DFT results

crystal & space group & system & theory & remark & result & experimental value \\
\hline
Al3AsSb2 & I-4m2 & - & PW91 & - & harmonic average of the effective mass of holes over crystal directions 0.171 m_e & - \\
iridium fluoride (IrF$_3$) & R$\bar{3}$c & - & PBEsol & doubtful & volume 12.1 Å³/atom & volume 12.13 Å³/atom (diffraction) \\
gallium phosphide (GaP) & - & (001)-plane biaxial strain: -1.6% & PBEsol & - & D$_{calc}$ 4.237 g/cc; average nearest-neighbor distance 2.341 Å; shortest bond length from Ga to its first coordination sphere 2.341 Å; maximum distance from Ga to its first-shell neighbors 2.341 Å; relative change in the (001) interplanar spacing 1.445 % & unstrained GaP (F-43m): density 4.1 g/cm³ \\
calcium lead phosphide (CaPb$_2$P$_2$) & P$\bar{3}$m1 & - & PBEsol+D3(BJ) & doubtful: it includes the strain energy of another functional's geometry & ΔH$_f$ -0.47 eV atom⁻¹ & - \\
zinc selenide (ZnSe) & - & - & PET-OMat-S (machine-learned potential) & - & κ$_l$,avg (300 K) 15.65 W/mK; average κ$_L$ at room temperature (isotopically pure) 16.47 W/mK & thermal conductivity 18 W/(m K) (cubic, single crystal) \\
aluminum nitride (AlN) & - & - & PBEsol & - & elastic stiffness c33 356.2 GPa; elastic stiffness c44 112.0 GPa; polycrystalline Poisson's ratio ν (Hill average) 0.251; empirically predicted hardness H$_V$ 18.16 GPa; v$_L$ (polycrystal) 10.54 km s⁻¹; speed of sound (shear waves, polycrystal) 6.077 km s⁻¹ & C33 389 GPa (wurtzite, 298 K), C44 120 GPa (wurtzite, 300 K), Poisson's ratio 0.25 (ceramic, hot-pressed), Knoop hardness 12 GPa (295 K), longitudinal speed of sound 11354 m/s, or 11.354 km/s (wurtzite), transverse speed of sound 6280 m/s, or 6.28 km/s (ceramic) \\
face-centered cubic Li & - & - & r²SCAN & - & total EPC strength λ 0.370; 300 K electron mean free path 11.88 nm & Li (phase not stated): electron–phonon coupling constant 0.25 (point-contact (transport-like) lambda, free-electron model, point-contact spectroscopy) \\
intermetallic TiTaVAl$_5$ & P4/mmm & - & r²SCAN+SOC & - & volume 15.5 Å³/atom & - \\
copper palladium hydride (Cu$_2$PdH$_2$) & I4/mmm & - & r²SCAN & - & volume 8.8 Å³/atom & - \\
LT-TiPtGe & - & at 3 gigapascals & PET-OMAD-S (machine-learned potential) & - & bulk modulus B$_0$ 172 GPa & - \\
indium scandium nitride (InScN$_2$) & P3m1 & - & PBEsol & - & bulk modulus B$_0$ 139 GPa & - \\
TaTi$_2$C$_2$N & P$\bar{3}$m1 & - & PET-OMat-S (machine-learned potential) & without LO-TO splitting & maximum zone-center phonon frequency (no LO-TO splitting) 648 1/cm & - \\
intermetallic TiCuAl$_2$ & P4/mmm & - & r²SCAN & - & average DOS within approximately ±0.2 eV of the Fermi level 0.434 states/eV per atom; ⟨v$_F$⟩ 4.869 10⁵ m/s; modulus of rigidity (Hill average) 84.08 GPa; isotropic Young's modulus in the Voigt–Reuss–Hill (VRH) scheme 206.7 GPa; elastic stiffness c11 217.7 GPa; elastic stiffness c12 80.94 GPa & - \\
gallium aluminum nitride (GaAl$_2$N$_3$) & P3m1 & - & TPSS & - & calculated direct band gap 2.856 eV & GaAl2N3 (alloy, P63mc): band gap 4.87 eV (film, optical transmittance and reflectance) \\
NaInSe2 & R-3m & +2.4% biaxial strain in the (0001) plane & PBEsol & - & volume 24.4 Å³/atom & unstrained NaInSe2 (R-3m): volume 23.79 Å³/atom (diffraction) \\
niobium aluminum carbide (Nb$_2$AlC) & P6$_3$/mmc & lattice fixed to that of Nb$_2$SC & PBE & - & average DOS within approximately ±0.2 eV of the Fermi level 0.347 states/eV per atom & - \\